Relaxed structures from a DFT study of Br on Te's site in ZnTe (F-43m)

They can include metastable forms and reference structures, such as a clean host or a free molecule. Learned potentials proposed many of the starting structures, and made any amorphous part.

A periodic cell (BrTe26Zn27, charge +1), relaxed in r2SCAN+rVV10:
54
Lattice="9.1221 0 -9.1221 0 9.1221 -9.1221 9.1221 9.1221 0" pbc="T T T"
Br 10.645 10.602 -16.738
Te 13.691 13.683 -16.699
Te 16.73 16.722 -16.709
Te 10.624 7.598 -13.687
Te 7.598 10.62 -13.681
Te 13.688 10.663 -13.682
Te 10.674 13.689 -13.673
Te 16.725 13.689 -13.682
Te 13.689 16.727 -13.682
Zn 6.085 6.092 -12.163
Zn 9.133 9.133 -12.144
Zn 12.165 12.161 -12.136
Te 10.619 4.559 -10.65
Te 7.601 7.603 -10.646
Te 13.68 7.6 -10.64
Te 4.562 10.62 -10.646
Te 10.644 10.639 -10.635
Te 16.726 10.657 -10.644
Te 7.604 13.675 -10.641
Te 13.687 13.688 -10.645
Te 10.661 16.72 -10.64
Zn 9.129 6.11 -9.123
Zn 6.102 9.133 -9.116
Zn 12.163 9.127 -9.12
Zn 9.123 12.165 -9.121
Zn 15.181 12.158 -9.123
Zn 12.156 15.186 -9.115
Te 7.592 4.564 -7.634
Te 4.558 7.598 -7.624
Te 10.643 7.606 -7.604
Te 7.608 10.638 -7.601
Te 13.675 10.64 -7.605
Te 10.644 13.668 -7.603
Zn 3.044 3.045 -6.08
Zn 6.079 6.089 -6.073
Zn 12.165 6.113 -6.086
Zn 9.127 9.129 -6.083
Zn 15.187 9.133 -6.093
Zn 6.109 12.165 -6.083
Zn 9.132 15.187 -6.091
Zn 9.011 3.164 -5.969
Zn 3.118 9.052 -6.008
Te 4.56 4.556 -4.564
Te 7.605 7.601 -4.568
Te 10.643 10.64 -4.571
Zn 12.156 9.131 -3.061
Zn 9.126 12.162 -3.065
Zn 6.081 3.054 -3.038
Zn 3.053 6.088 -3.043
Zn 9.11 6.091 -3.037
Zn 6.085 9.109 -3.04
Zn 3.131 3.135 -0.089
Zn 9.067 9.067 -0.062
Zn 6.087 6.089 -0.012

A periodic cell (BrTe26Zn27, charge -1), relaxed in r2SCAN+rVV10 with forces of up to 0.12 eV/Å left:
54
Lattice="9.1221 0 -9.1221 0 9.1221 -9.1221 9.1221 9.1221 0" pbc="T T T"
Br 11.322 10.382 -17.031
Te 13.777 13.716 -16.688
Te 16.741 16.757 -16.658
Zn 9.155 6.113 -15.185
Zn 12.062 15.082 -15.175
Zn 15.128 18.174 -15.098
Te 10.459 13.406 -13.958
Te 10.662 7.691 -13.705
Te 13.762 10.656 -13.655
Te 13.576 16.633 -13.662
Te 7.459 10.608 -13.551
Te 16.793 13.695 -13.626
Zn 12.072 12.204 -12.29
Zn 9.298 15.104 -12.274
Zn 12.162 6.147 -12.16
Zn 15.183 15.209 -12.151
Zn 9.108 9.172 -12.136
Zn 12.084 18.151 -12.089
Te 4.613 10.577 -10.692
Te 13.593 13.67 -10.721
Te 10.706 4.56 -10.591
Te 7.627 7.573 -10.65
Te 13.711 7.63 -10.625
Te 16.787 10.646 -10.592
Te 10.659 10.655 -10.637
Te 7.649 13.722 -10.648
Te 10.472 16.737 -10.628
Zn 3.315 12.246 -9.208
Zn 15.188 12.239 -9.224
Zn 12.079 15.267 -9.249
Zn 9.151 6.102 -9.092
Zn 6.119 9.104 -9.104
Zn 12.206 9.175 -9.092
Zn 9.133 12.191 -9.116
Zn 6.164 15.276 -9.113
Zn 8.593 0.937 -8.122
Te 7.507 4.661 -7.656
Te 4.58 7.525 -7.659
Te 10.675 7.611 -7.589
Te 7.636 10.631 -7.592
Te 13.741 10.669 -7.582
Te 10.66 13.709 -7.6
Zn 8.679 2.608 -6.481
Zn 3.064 3.069 -6.085
Zn 6.09 6.137 -6.059
Zn 3.259 9.07 -6.051
Zn 9.149 9.128 -6.045
Zn 6.17 12.188 -6.048
Te 4.56 4.597 -4.539
Te 7.649 7.574 -4.539
Te 10.689 10.644 -4.542
Zn 0.061 3.033 -2.989
Zn 6.067 3.106 -2.967
Zn 6.173 9.137 -2.995

A periodic cell (BrTe26Zn27, charge +1), relaxed in r2SCAN+rVV10:
54
Lattice="9.1221 0 -9.1221 0 9.1221 -9.1221 9.1221 9.1221 0" pbc="T T T"
Br 10.617 10.572 -16.703
Te 13.74 13.697 -16.678
Te 16.749 16.72 -16.703
Te 10.643 7.607 -13.698
Te 7.622 10.621 -13.684
Te 13.696 10.648 -13.694
Te 10.694 13.683 -13.687
Te 16.755 13.681 -13.674
Te 13.716 16.727 -13.672
Zn 6.113 6.089 -12.156
Zn 9.145 15.217 -12.168
Zn 9.153 9.133 -12.142
Zn 12.192 12.166 -12.144
Te 10.639 4.581 -10.673
Te 4.613 10.615 -10.664
Te 7.629 7.6 -10.638
Te 13.704 7.598 -10.642
Te 10.669 10.645 -10.64
Te 16.745 10.648 -10.644
Te 7.633 13.686 -10.647
Te 13.711 13.686 -10.643
Te 10.681 16.728 -10.637
Zn 6.088 3.037 -9.123
Zn 3.061 6.07 -9.121
Zn 9.157 6.107 -9.107
Zn 6.133 9.127 -9.103
Zn 12.188 9.13 -9.127
Zn 9.151 12.176 -9.129
Zn 6.119 15.218 -9.131
Te 7.621 4.56 -7.629
Te 4.569 7.613 -7.62
Te 10.672 7.61 -7.601
Te 7.641 10.644 -7.604
Te 13.7 10.643 -7.605
Te 10.669 13.675 -7.605
Zn 6.085 0.012 -6.091
Zn 3.068 3.05 -6.084
Zn 0.027 6.062 -6.088
Zn 6.101 6.096 -6.082
Zn 12.189 6.123 -6.078
Zn 9.148 9.128 -6.082
Zn 6.142 12.148 -6.067
Zn 9.051 3.127 -5.988
Zn 3.089 9.088 -6.046
Te 4.585 4.563 -4.571
Te 7.629 7.6 -4.571
Te 10.67 10.64 -4.573
Zn 3.054 0.012 -3.058
Zn 6.117 3.067 -3.053
Zn 3.077 6.111 -3.066
Zn 9.151 12.143 -3.058
Zn 6.103 9.108 -3.048
Zn 3.28 3.256 -0.198
Zn 9.091 9.07 -0.042

A periodic cell (BrTe26Zn27, net moment 1 μB), relaxed in r2SCAN+rVV10:
54
Lattice="9.1221 0 -9.1221 0 9.1221 -9.1221 9.1221 9.1221 0" pbc="T T T"
Zn 18.184 18.194 -18.221
Te 16.683 16.666 -16.736
Br 10.512 10.517 -16.595
Te 13.632 13.659 -16.598
Zn 9.124 6.093 -15.201
Zn 15.234 12.173 -15.177
Zn 15.21 18.233 -15.218
Zn 12.151 9.101 -15.142
Te 10.648 7.582 -13.665
Te 7.634 10.601 -13.701
Te 13.677 10.652 -13.672
Te 10.657 13.694 -13.653
Te 16.739 13.694 -13.663
Te 13.696 16.745 -13.659
Zn 9.147 3.062 -12.154
Zn 6.111 12.121 -12.166
Zn 12.16 6.049 -12.106
Zn 6.099 6.103 -12.148
Zn 9.15 9.12 -12.144
Zn 15.201 9.127 -12.128
Zn 12.176 12.176 -12.132
Zn 9.119 15.22 -12.124
Te 10.592 4.572 -10.594
Te 7.611 7.615 -10.623
Te 13.676 7.608 -10.621
Te 4.6 10.617 -10.643
Te 10.651 10.645 -10.628
Te 16.744 10.659 -10.615
Te 7.604 13.67 -10.643
Te 13.695 13.7 -10.624
Te 10.658 16.754 -10.61
Zn 6.082 3.053 -9.102
Zn 3.045 6.095 -9.098
Zn 9.126 6.13 -9.096
Zn 6.11 9.148 -9.106
Zn 12.173 9.142 -9.103
Zn 9.135 12.184 -9.117
Zn 5.986 15.103 -9.117
Te 7.602 4.581 -7.597
Te 4.55 7.64 -7.595
Te 10.646 7.627 -7.573
Te 7.62 10.656 -7.584
Te 13.691 10.651 -7.583
Te 10.653 13.686 -7.585
Zn 3.068 3.071 -6.056
Zn 6.07 6.11 -6.058
Zn 9.13 9.15 -6.052
Zn 9.068 3.104 -6.005
Zn 12.157 6.134 -6.033
Te 4.588 4.564 -4.532
Te 7.607 7.615 -4.537
Te 10.66 10.66 -4.547
Zn 3.058 0.032 -3.029
Zn 3.973 3.982 -0.878

A periodic cell (BrTe26Zn27, charge -1), relaxed in r2SCAN+rVV10:
54
Lattice="9.1221 0 -9.1221 0 9.1221 -9.1221 9.1221 9.1221 0" pbc="T T T"
Br 11.338 10.52 -16.897
Te 13.78 13.733 -16.714
Te 16.744 16.778 -16.684
Zn 9.148 6.124 -15.217
Zn 15.133 18.17 -15.131
Te 10.456 13.424 -13.947
Te 10.659 7.684 -13.721
Te 16.788 13.697 -13.668
Te 13.566 16.628 -13.695
Te 7.441 10.617 -13.567
Te 13.78 10.65 -13.642
Zn 12.072 12.176 -12.289
Zn 9.245 15.111 -12.265
Zn 12.152 6.142 -12.165
Zn 9.095 9.169 -12.171
Zn 15.172 15.186 -12.194
Zn 12.045 18.124 -12.137
Te 7.606 7.571 -10.694
Te 4.545 10.564 -10.704
Te 10.641 10.648 -10.652
Te 7.609 13.699 -10.67
Te 13.589 13.668 -10.737
Te 10.681 4.561 -10.606
Te 13.702 7.63 -10.639
Te 16.809 10.654 -10.579
Te 10.462 16.743 -10.64
Zn 12.053 15.246 -9.274
Zn 6.094 9.107 -9.159
Zn 15.181 12.226 -9.23
Zn 3.295 12.257 -9.222
Zn 9.115 6.109 -9.123
Zn 12.186 9.169 -9.107
Zn 9.111 12.186 -9.134
Zn 8.544 1.028 -8.039
Te 7.485 4.677 -7.665
Te 4.549 7.541 -7.697
Te 10.649 7.609 -7.612
Te 7.601 10.623 -7.628
Te 13.722 10.662 -7.599
Te 10.643 13.693 -7.623
Zn 8.751 2.722 -6.4
Zn 3.049 3.061 -6.099
Zn 12.056 5.966 -6.095
Zn 6.047 6.152 -6.086
Zn 9.119 9.128 -6.076
Zn 6.149 12.181 -6.069
Zn 3.278 9.067 -6.049
Te 4.539 4.594 -4.558
Te 7.621 7.578 -4.558
Te 10.653 10.642 -4.573
Zn 0.035 3.041 -3.009
Zn 6.014 3.074 -2.981
Zn 6.193 9.141 -2.973
Zn 6.164 6.162 -0.009

A periodic cell (BrTe26Zn27, charge +1), relaxed in r2SCAN+rVV10:
54
Lattice="9.1221 0 -9.1221 0 9.1221 -9.1221 9.1221 9.1221 0" pbc="T T T"
Br 10.613 10.572 -16.686
Te 13.708 13.702 -16.683
Te 16.734 16.726 -16.695
Te 10.627 7.602 -13.677
Te 7.605 10.617 -13.677
Te 13.685 10.662 -13.673
Te 10.67 13.679 -13.675
Te 16.729 13.688 -13.671
Te 13.688 16.722 -13.669
Zn 6.102 12.183 -12.162
Zn 6.089 6.092 -12.149
Zn 9.133 9.133 -12.132
Zn 12.169 12.168 -12.13
Te 10.616 4.579 -10.658
Te 4.582 10.621 -10.65
Te 7.601 7.607 -10.632
Te 13.686 7.61 -10.63
Te 10.646 10.646 -10.629
Te 16.733 10.661 -10.627
Te 7.613 13.685 -10.632
Te 13.692 13.688 -10.632
Te 10.668 16.724 -10.628
Zn 6.068 3.045 -9.108
Zn 3.047 6.073 -9.103
Zn 9.129 6.115 -9.107
Zn 6.108 9.139 -9.094
Zn 12.166 9.137 -9.113
Zn 9.132 12.175 -9.112
Te 7.61 4.56 -7.614
Te 4.562 7.609 -7.606
Te 10.646 7.613 -7.596
Te 7.617 10.649 -7.59
Te 13.683 10.645 -7.593
Te 10.652 13.677 -7.593
Zn 3.057 3.056 -6.072
Zn 0.013 6.067 -6.078
Zn 6.092 6.096 -6.064
Zn 12.155 6.114 -6.073
Zn 9.132 9.134 -6.073
Zn 15.182 9.127 -6.078
Zn 6.11 12.162 -6.068
Zn 9.05 3.111 -5.996
Zn 3.097 9.068 -6.009
Te 4.574 4.565 -4.554
Te 7.613 7.609 -4.557
Te 10.653 10.647 -4.566
Zn 12.156 9.134 -3.053
Zn 9.129 12.155 -3.059
Zn 3.065 6.103 -3.042
Zn 9.12 6.095 -3.031
Zn 6.091 9.118 -3.031
Zn 3.221 3.229 -0.168
Zn 6.099 6.103 -0.006
Zn 9.077 9.075 -0.034

A periodic cell (BrTe26Zn27, net moment 1 μB), relaxed in r2SCAN+rVV10:
54
Lattice="9.1221 0 -9.1221 0 9.1221 -9.1221 9.1221 9.1221 0" pbc="T T T"
Br 11.162 10.585 -16.776
Te 13.795 13.726 -16.704
Te 16.749 16.79 -16.635
Zn 15.089 18.17 -15.144
Te 10.525 13.487 -13.878
Te 10.688 7.638 -13.682
Te 7.521 10.568 -13.65
Te 16.776 13.691 -13.667
Te 13.58 16.641 -13.669
Te 13.789 10.651 -13.629
Zn 12.102 12.16 -12.247
Zn 9.249 15.147 -12.214
Zn 15.183 15.189 -12.184
Zn 9.129 9.128 -12.146
Zn 6.085 12.178 -12.14
Zn 12.058 18.135 -12.114
Te 7.603 7.572 -10.67
Te 4.584 10.568 -10.707
Te 7.643 13.688 -10.666
Te 13.592 13.693 -10.717
Te 10.701 4.56 -10.612
Te 13.72 7.618 -10.615
Te 10.648 10.64 -10.646
Te 16.781 10.693 -10.578
Te 10.471 16.778 -10.6
Zn 15.119 12.214 -9.216
Zn 3.302 12.26 -9.232
Zn 12.055 15.26 -9.242
Zn 9.141 6.104 -9.131
Zn 6.106 9.114 -9.127
Zn 12.177 9.146 -9.107
Zn 9.132 12.178 -9.118
Zn 6.188 15.266 -9.135
Zn 8.612 0.925 -8.181
Te 7.534 4.593 -7.685
Te 4.576 7.532 -7.671
Te 10.65 7.599 -7.604
Te 7.627 10.618 -7.614
Te 13.696 10.655 -7.596
Te 10.654 13.697 -7.611
Zn 8.863 2.845 -6.274
Zn 3.043 3.058 -6.079
Zn 12.099 5.997 -6.101
Zn 0.05 6.1 -6.064
Zn 6.091 6.108 -6.071
Zn 9.137 9.126 -6.061
Zn 6.161 12.161 -6.075
Zn 3.28 9.023 -5.994
Te 4.577 4.564 -4.558
Te 10.665 10.636 -4.552
Te 7.646 7.566 -4.55
Zn 0.058 3.058 -3.023
Zn 3.085 6.108 -3.027
Zn 6.183 9.096 -2.979

A periodic cell (BrTe63Zn64, charge +1), relaxed in r2SCAN+rVV10:
128
Lattice="-12.1628 0 12.1628 0 12.1628 12.1628 -12.1628 12.1628 0" pbc="T T T"
Zn -3.045 6.086 3.045
Zn -6.081 9.122 3.048
Zn -9.05 12.083 3.11
Zn -0.113 3.153 3.15
Te -4.565 4.555 4.556
Te -7.607 7.595 4.556
Te -10.662 10.646 4.556
Te -13.68 13.655 4.56
Zn -6.085 0.006 6.078
Zn -3.045 3.047 6.084
Zn -12.16 6.081 6.077
Zn -6.081 6.086 6.083
Zn -0.004 6.088 6.085
Zn -15.205 9.124 6.083
Zn -9.116 9.123 6.082
Zn -3.043 9.121 6.083
Zn -12.157 12.166 6.111
Zn -6.08 12.159 6.083
Zn -9.121 15.199 6.111
Te -7.607 4.555 7.598
Te -10.646 7.601 7.602
Te -4.561 7.6 7.602
Te -13.686 10.639 7.602
Te -7.606 10.646 7.607
Te -16.724 13.678 7.603
Te -10.64 13.681 7.608
Te -13.678 16.718 7.604
Zn -6.082 3.047 9.121
Zn -15.205 6.086 9.12
Zn -9.117 6.083 9.12
Zn -3.043 6.085 9.121
Zn -18.243 9.124 9.121
Zn -12.162 9.129 9.124
Zn -6.08 9.121 9.121
Zn -0.009 9.123 9.121
Zn -15.201 12.166 9.126
Zn -9.122 12.163 9.132
Zn -3.042 12.155 9.121
Zn -12.164 15.206 9.13
Zn -6.087 15.203 9.125
Zn -9.125 18.242 9.127
Te -10.669 4.551 10.647
Te -13.687 7.602 10.639
Te -7.608 7.603 10.649
Te -16.724 10.639 10.64
Te -10.644 10.642 10.645
Te -4.566 10.645 10.647
Te -19.768 13.655 10.648
Te -13.682 13.681 10.644
Te -7.604 13.683 10.644
Te -16.722 16.718 10.648
Te -10.643 16.72 10.644
Te -13.68 19.759 10.647
Zn -9.035 3.126 12.072
Zn -0.058 12.099 12.101
Zn -12.162 6.112 12.162
Zn -6.082 6.084 12.161
Zn -15.201 9.129 12.164
Zn -9.123 9.131 12.164
Zn -3.042 9.124 12.155
Zn -18.216 12.165 12.168
Zn -12.161 12.168 12.165
Zn -6.094 12.161 12.159
Zn -15.197 15.205 12.163
Zn -9.125 15.203 12.164
Zn -3.072 15.199 12.158
Zn -12.167 18.236 12.16
Zn -6.087 18.244 12.166
Zn -9.126 21.26 12.165
Te -13.684 4.556 13.653
Te -16.725 7.602 13.679
Te -10.643 7.599 13.684
Te -19.769 10.643 13.663
Te -13.681 10.642 13.682
Te -7.604 10.642 13.684
Br -22.804 13.647 13.674
Te -16.721 13.681 13.687
Te -10.642 13.682 13.684
Te -4.567 13.678 13.68
Te -19.773 16.713 13.708
Te -13.682 16.72 13.684
Te -7.604 16.72 13.682
Te -16.723 19.764 13.688
Te -10.644 19.756 13.682
Te -13.676 22.81 13.7
Zn -9.122 6.112 15.203
Zn -12.163 9.132 15.203
Zn -6.085 9.129 15.201
Zn -15.195 12.164 15.204
Zn -9.125 12.166 15.201
Zn -3.068 12.164 15.199
Zn -18.218 15.201 15.206
Zn -12.162 15.203 15.201
Zn -6.089 15.205 15.203
Zn -15.199 18.242 15.201
Zn -9.122 18.237 15.204
Zn -12.161 21.261 15.201
Te -13.677 7.603 16.718
Te -16.719 10.646 16.72
Te -10.642 10.642 16.722
Te -19.775 13.696 16.715
Te -13.682 13.683 16.722
Te -7.604 13.682 16.722
Te -22.779 16.717 16.722
Te -16.724 16.726 16.727
Te -10.643 16.72 16.723
Te -19.761 19.765 16.727
Te -13.687 19.763 16.727
Te -16.725 22.801 16.728
Zn -9.125 9.129 18.24
Zn -12.167 12.162 18.233
Zn -15.2 15.203 18.239
Zn -9.123 15.204 18.238
Zn -18.242 18.25 18.247
Te -13.679 10.645 19.759
Te -16.723 13.686 19.766
Te -10.646 13.678 19.76
Te -19.761 16.727 19.765
Te -13.687 16.727 19.763
Te -22.8 19.765 19.767
Te -16.724 19.765 19.765
Te -19.761 22.801 19.763
Zn -9.126 12.164 21.259
Zn -12.167 15.201 21.257
Te -13.675 13.695 22.814
Te -16.726 16.727 22.801
Te -19.762 19.763 22.802
Te -22.788 22.808 22.81

A periodic cell (BrTe63Zn64, charge -1), relaxed in r2SCAN+rVV10:
128
Lattice="-12.1628 0 12.1628 0 12.1628 12.1628 -12.1628 12.1628 0" pbc="T T T"
Zn -0.53 0.96 0.997
Zn -0.439 2.635 2.66
Zn -3.105 6.138 3.047
Zn -6.077 9.095 3.032
Te -10.662 10.697 4.507
Te -4.593 4.575 4.571
Te -7.63 7.611 4.558
Te -13.847 13.643 4.683
Zn -6.112 6.099 6.08
Zn -9.158 9.162 6.052
Zn -12.198 12.183 6.077
Zn -3.119 3.061 6.15
Te -7.617 4.562 7.602
Te -10.641 7.602 7.594
Te -4.567 7.601 7.6
Te -13.691 10.617 7.586
Te -7.61 10.64 7.595
Te -16.766 13.645 7.608
Te -10.653 13.678 7.589
Te -13.691 16.726 7.595
Zn -6.074 3.037 9.094
Zn -9.144 6.063 9.139
Zn -3.027 6.099 9.123
Zn -12.176 9.114 9.113
Zn -6.084 9.124 9.119
Zn -15.206 12.148 9.108
Zn -9.13 12.169 9.116
Zn -12.175 15.201 9.106
Zn -6.141 15.194 9.062
Te -19.714 13.613 10.538
Te -13.689 7.58 10.62
Te -7.608 7.595 10.639
Te -16.722 10.609 10.612
Te -10.65 10.635 10.635
Te -4.567 10.642 10.641
Te -13.69 13.674 10.632
Te -7.609 13.675 10.643
Te -16.721 16.722 10.627
Te -10.656 16.717 10.632
Te -13.676 19.779 10.632
Te -10.64 4.517 10.687
Zn -21.043 15.258 12.028
Zn -15.204 9.107 12.146
Zn -18.239 12.136 12.139
Zn -6.139 18.255 12.132
Zn -12.183 6.079 12.176
Zn -6.056 6.099 12.153
Zn -9.125 9.123 12.163
Zn -3.022 9.148 12.165
Zn -12.169 12.159 12.155
Zn -6.063 12.181 12.177
Zn -15.209 15.202 12.153
Zn -9.132 15.209 12.152
Zn -12.177 18.254 12.151
Br -22.082 13.458 13.434
Te -13.819 4.666 13.639
Te -16.763 7.602 13.645
Te -19.723 10.536 13.615
Te -10.647 7.594 13.679
Te -13.687 10.63 13.674
Te -7.607 10.643 13.678
Te -16.723 13.66 13.662
Te -10.646 13.676 13.676
Te -4.533 13.686 13.688
Te -19.721 16.742 13.691
Te -13.686 16.716 13.677
Te -7.613 16.718 13.685
Te -16.717 19.771 13.68
Te -10.651 19.774 13.659
Te -13.698 22.829 13.699
Zn -12.17 9.112 15.202
Zn -6.15 9.058 15.197
Zn -21.07 12.044 15.236
Zn -15.205 12.154 15.198
Zn -9.131 12.156 15.206
Zn -18.217 15.188 15.195
Zn -12.167 15.201 15.2
Zn -6.071 15.196 15.191
Zn -21.405 18.125 15.209
Zn -15.201 18.246 15.199
Zn -9.143 18.256 15.184
Zn -12.185 21.297 15.172
Zn -15.268 24.24 15.268
Te -23.002 16.474 16.477
Te -13.69 7.591 16.723
Te -16.72 10.621 16.717
Te -10.65 10.634 16.72
Te -19.73 13.684 16.742
Te -13.684 13.673 16.718
Te -7.609 13.682 16.719
Te -16.715 16.717 16.721
Te -10.648 16.724 16.722
Te -19.843 19.676 16.687
Te -13.683 19.765 16.721
Te -16.825 22.738 16.747
Zn -21.399 15.218 18.127
Zn -24.307 18.104 18.101
Zn -9.135 15.195 18.247
Zn -18.282 18.222 18.224
Zn -12.174 18.242 18.246
Zn -21.315 21.23 18.227
Zn -15.233 21.272 18.232
Zn -15.188 9.123 18.255
Zn -6.145 12.134 18.261
Zn -18.219 12.15 18.254
Zn -12.172 12.154 18.256
Zn -15.195 15.199 18.25
Te -19.837 16.683 19.688
Te -22.855 19.686 19.686
Te -16.75 19.735 19.743
Te -13.674 10.627 19.778
Te -16.713 13.672 19.773
Te -10.638 13.664 19.77
Te -13.672 16.708 19.778
Te -19.819 22.757 19.758
Zn -21.318 18.226 21.229
Zn -15.174 12.166 21.311
Zn -12.168 15.164 21.309
Zn -15.23 18.225 21.271
Zn -24.239 21.295 21.294
Zn -18.272 21.258 21.264
Zn -21.383 24.203 21.323
Te -16.813 16.734 22.749
Te -13.668 13.674 22.844
Te -19.819 19.748 22.762
Te -22.96 22.888 22.888
Zn -15.242 15.255 24.236
Zn -21.383 21.323 24.198

A periodic cell (BrTe63Zn64, net moment 1 μB), relaxed in r2SCAN+rVV10:
128
Lattice="-12.1628 0 12.1628 0 12.1628 12.1628 -12.1628 12.1628 0" pbc="T T T"
Zn -3.049 3.047 0.005
Zn -6.08 6.085 0.002
Zn -3.053 0.005 3.048
Zn -6.08 3.045 3.046
Zn -9.122 6.082 3.042
Zn -3.044 6.082 3.038
Zn -6.085 9.123 3.04
Zn -0.027 3.048 3.067
Zn -9.095 12.115 3.068
Te -4.557 4.558 4.564
Te -7.605 7.601 4.559
Te -10.656 10.644 4.558
Te -13.687 13.675 4.56
Zn -9.118 3.044 6.084
Zn -12.161 6.085 6.083
Zn -6.083 6.084 6.081
Zn -15.205 9.126 6.083
Zn -9.124 9.123 6.079
Zn -3.041 9.124 6.082
Zn -18.241 12.166 6.086
Zn -12.169 12.172 6.092
Zn -15.206 15.197 6.085
Zn -9.128 15.211 6.088
Te -7.6 4.558 7.607
Te -10.648 7.606 7.603
Te -4.56 7.599 7.603
Te -13.684 10.642 7.603
Te -7.604 10.644 7.601
Te -16.725 13.678 7.601
Te -10.642 13.684 7.604
Te -13.684 16.723 7.596
Zn -9.116 0.004 9.11
Zn -12.159 3.047 9.114
Zn -15.203 6.087 9.123
Zn -9.125 6.082 9.12
Zn -3.04 6.082 9.123
Zn -18.243 9.126 9.121
Zn -12.166 9.125 9.123
Zn -6.081 9.124 9.122
Zn -15.208 12.166 9.119
Zn -9.123 12.166 9.125
Zn -3.042 12.164 9.122
Zn -18.241 15.197 9.12
Zn -12.168 15.21 9.121
Zn -6.086 15.206 9.123
Zn -9.126 18.247 9.119
Zn -12.161 21.281 9.121
Te -10.648 4.553 10.648
Te -13.682 7.6 10.644
Te -7.602 7.597 10.645
Te -16.723 10.642 10.643
Te -10.644 10.642 10.644
Te -4.559 10.642 10.646
Te -19.767 13.676 10.638
Te -13.685 13.682 10.641
Te -7.603 13.682 10.645
Te -16.73 16.723 10.642
Te -10.644 16.723 10.642
Te -13.683 19.767 10.643
Zn -9.098 3.047 12.137
Zn -0.048 12.095 12.119
Zn -12.16 6.092 12.167
Zn -15.203 9.125 12.16
Zn -9.12 9.127 12.162
Zn -18.234 12.173 12.156
Zn -12.164 12.168 12.163
Zn -6.082 12.165 12.164
Zn -15.206 15.21 12.159
Zn -9.124 15.207 12.163
Zn -18.245 18.243 12.171
Zn -12.167 18.247 12.159
Zn -15.205 21.281 12.166
Zn -9.123 21.276 12.161
Te -13.678 4.553 13.678
Te -16.724 7.606 13.679
Te -10.641 7.605 13.685
Te -19.767 10.645 13.671
Te -13.682 10.642 13.682
Te -7.6 10.642 13.685
Br -22.816 13.61 13.675
Te -16.723 13.683 13.684
Te -10.642 13.682 13.684
Te -4.561 13.682 13.684
Te -19.775 16.716 13.69
Te -13.684 16.723 13.682
Te -7.601 16.721 13.684
Te -16.728 19.767 13.688
Te -10.643 19.764 13.683
Te -13.688 22.803 13.696
Zn -9.123 6.09 15.204
Zn -12.164 9.127 15.207
Zn -6.083 9.123 15.206
Zn -15.202 12.166 15.203
Zn -9.122 12.165 15.205
Zn -18.239 15.211 15.198
Zn -12.163 15.206 15.202
Zn -15.207 18.247 15.2
Zn -12.165 21.275 15.203
Te -13.682 7.597 16.724
Te -16.726 10.644 16.722
Te -10.641 10.642 16.726
Te -19.779 13.691 16.71
Te -13.681 13.682 16.723
Te -7.6 13.68 16.726
Te -22.801 16.716 16.715
Te -16.725 16.725 16.726
Te -10.642 16.721 16.725
Te -19.765 19.764 16.723
Te -13.687 19.761 16.726
Te -16.727 22.802 16.726
Zn -9.12 9.123 18.243
Zn -18.251 12.169 18.238
Zn -12.163 12.165 18.244
Zn -15.203 15.206 18.24
Zn -24.319 18.244 18.244
Zn -18.246 18.25 18.243
Te -13.68 10.642 19.767
Te -16.726 13.688 19.763
Te -10.642 13.682 19.765
Te -19.763 16.725 19.764
Te -13.687 16.725 19.763
Te -22.8 19.767 19.762
Te -16.724 19.764 19.765
Te -19.763 22.802 19.761
Te -13.674 13.69 22.815
Te -16.726 16.725 22.802
Te -19.764 19.762 22.803
Te -22.795 22.805 22.802
